C6H5FN2O (P21/c): calculated and measured properties

### Volume
| source | value | notes |
|---|---|---|
| r2SCAN+rVV10 | 9.69 Å³/atom | calculated |
| lab | 10.53 Å³/atom | 293 K, diffraction |